Computed values

Formula & Symmetry & System & Theory & V/N [Å³ per atom] & measured \\
\hline
SnGe4Se5 & No. 71 & +2% strain applied along the [001] axis & SOGGA11 & 21.9 & - \\
MgZnSSe & No. 160 & - & PET-MAD-S 1.6 (machine-learned potential) & 22.7 & - \\
MnAs & P63/mmc & - & GGA-PBEsol & 14.8 & MnAs (Pnma): volume 16.73 Å³/atom (diffraction) \\
LaAgIn2Al & No. 119 & - & PET-OMat-S (machine-learned potential) & 24.7 & - \\